| compound | symmetry | method | remark | result | lab value |
|---|---|---|---|---|---|
| KSnH3 | Cm | hybrid DFT (HSE06) | - | theoretical smallest valence-to-conduction band separation at the same k-point 3.39 eV | - |
| GeMg5Sb2 | R-3m | hybrid DFT (HSE06) | - | theoretical smallest valence-to-conduction band separation at the same k-point 1.65 eV | - |
| O7Pr2Sc2Sr | I4/mmm | hybrid DFT (HSE06) | 4f levels left out | theoretical smallest valence-to-conduction band separation at the same k-point 5.23 eV | - |
| SrGa2SbH2 | Cm | DFT (r2SCAN) | - | theoretical smallest valence-to-conduction band separation at the same k-point 1.00 eV | - |
| AgBaCu3Se3 | Cmcm | hybrid DFT (HSE06) | - | theoretical smallest valence-to-conduction band separation at the same k-point 1.79 eV | - |
| ordered Zn2SeI1.5Br0.5 | C2 | HSE06+D3 | - | theoretical smallest valence-to-conduction band separation at the same k-point 3.08 eV; D_calc 5.09 g/cm³ | - |
| N-phase NaNbO3 | - | hybrid DFT (HSE06) | - | theoretical smallest valence-to-conduction band separation at the same k-point 4.29 eV | NaNbO3 (Pbcm): smallest direct gap = 4.45 eV (295 K, spectroscopic ellipsometry) |
| O4RhV | Cmcm | hybrid DFT (HSE06) | - | theoretical smallest valence-to-conduction band separation at the same k-point 2.36 eV | - |
| Bi2CdO6Tc | R3 | hybrid DFT (HSE06) | - | theoretical smallest valence-to-conduction band separation at the same k-point 2.49 eV | - |
| Br2F2RbSb | P21/m | hybrid DFT (HSE06) | - | theoretical smallest valence-to-conduction band separation at the same k-point 4.49 eV | - |
| Sc2Se3 | P-31m | DFT (r2SCAN) | - | theoretical smallest valence-to-conduction band separation at the same k-point 1.05 eV | Sc2Se3 (Fddd): band gap = 2.13 eV |
| LaNaS2 | R-3m | hybrid DFT (HSE06) | - | theoretical smallest valence-to-conduction band separation at the same k-point 3.82 eV | - |
| CClYZn | P-3m1 | HSE06+D3 | - | theoretical smallest valence-to-conduction band separation at the same k-point 2.91 eV; D_calc 4.97 g/cm³; energy above the lowest-energy combination of other phases 160 meV per atom | - |
| Ba3Cd4Mn2Sb6 | P-3m1 | hybrid DFT (HSE06) | - | theoretical smallest valence-to-conduction band separation at the same k-point 0.71 eV | - |
| NbS6V | P-1 | hybrid DFT (HSE06) | - | theoretical smallest valence-to-conduction band separation at the same k-point 1.45 eV | - |
| K2O3Pb2 | R32 | DFT (r2SCAN) | - | theoretical smallest valence-to-conduction band separation at the same k-point 2.17 eV | - |
| Pb3Sb2Te6 | C2/m | hybrid DFT (HSE06) | - | theoretical smallest valence-to-conduction band separation at the same k-point 1.10 eV | - |
| BaMg(O2)2 | I41/amd | hybrid DFT (HSE06) | - | theoretical smallest valence-to-conduction band separation at the same k-point 4.48 eV | - |
| Bi3Cl2LiO4 | Amm2 | hybrid DFT (HSE06) | - | theoretical smallest valence-to-conduction band separation at the same k-point 3.96 eV; theoretical SOC-corrected band gap 3.25 eV | - |
| BaMg3N4Ti | I41/a | hybrid DFT (HSE06) | - | theoretical smallest valence-to-conduction band separation at the same k-point 3.73 eV | - |
| ordered Ba0.5Sr0.5Be2P2 | P4/mmm | hybrid DFT (HSE06) | - | theoretical smallest valence-to-conduction band separation at the same k-point 0.86 eV | - |
| NaSbP2Se6 | P21/c | r2SCAN+rVV10 | - | theoretical smallest valence-to-conduction band separation at the same k-point 1.82 eV | - |
| AlInO4Si | P63 | r2SCANh | - | theoretical smallest valence-to-conduction band separation at the same k-point 2.84 eV; D_calc 3.34 g/cm³ | - |
| Mg6N2PSb | Imm2 | hybrid DFT (HSE06) | - | theoretical smallest valence-to-conduction band separation at the same k-point 2.00 eV; theoretical SOC-corrected band gap 1.92 eV | - |
| AlGeTe | R-3m | hybrid DFT (HSE06) | - | theoretical smallest valence-to-conduction band separation at the same k-point 1.25 eV | - |
| Sn2P2S6 | Pc | hybrid DFT (HSE06) | - | theoretical smallest valence-to-conduction band separation at the same k-point 2.73 eV; theoretical SOC-corrected band gap 2.54 eV | - |
| Mg4PS4Sc | P42/m | hybrid DFT (HSE06) | - | theoretical smallest valence-to-conduction band separation at the same k-point 1.47 eV; D_calc 2.80 g/cm³; energy above the lowest-energy combination of other phases 30 meV per atom | - |
| CaFe2O4-type BaHo2O4 | - | hybrid DFT (HSE06) | 4f levels left out | theoretical smallest valence-to-conduction band separation at the same k-point 4.77 eV | - |
| Mg2N3Ta | C2/c | hybrid DFT (HSE06) | - | theoretical smallest valence-to-conduction band separation at the same k-point 2.13 eV | - |
| 4H-SnS2 | P63mc | hybrid DFT (HSE06) | - | theoretical smallest valence-to-conduction band separation at the same k-point 2.39 eV; theoretical SOC-corrected band gap 2.15 eV | band gap = 2.22 eV (4-layer polytype, optical absorption); SnS2 (CdI2 type (C6), P-3m1): smallest direct gap = 2.88 eV (direct transition, optical absorption) |
| FGaO | Pmn21 | hybrid DFT (HSE06) | - | theoretical smallest valence-to-conduction band separation at the same k-point 4.22 eV | - |
| ClCsF3KSn | Pnma | hybrid DFT (HSE06) | - | theoretical smallest valence-to-conduction band separation at the same k-point 3.71 eV | - |